crystal  space group  theory  result  measured
calcite-type vanadium(III) borate  -  DFT (r2SCAN)  unit-cell parameter a 4.620 Å; lattice constant c 14.519 Å  a = 4.573, c = 14.32 Å (diffraction)
rocksalt columbium carbide  -  vdW-DF3-opt2  long-wavelength transverse optical (TO) phonon frequency 532 cm⁻¹  zone-centre TO phonon = 17 THz (zone-centre optical mode, TO and LO not distinguished)
AlSb  F-43m  rev-vdW-DF2  unit-cell parameter a 6.195 Å  a = 6.13 Å (single crystal, 300 K)
zinc-blende CdTe  F-43m  PET-OMat, harmonic, on a structure that the potential relaxed and DFT didn't  long-wavelength transverse optical (TO) phonon frequency 130 cm⁻¹  zone-centre TO phonon = 141 cm⁻¹ (300 K, neutron scattering)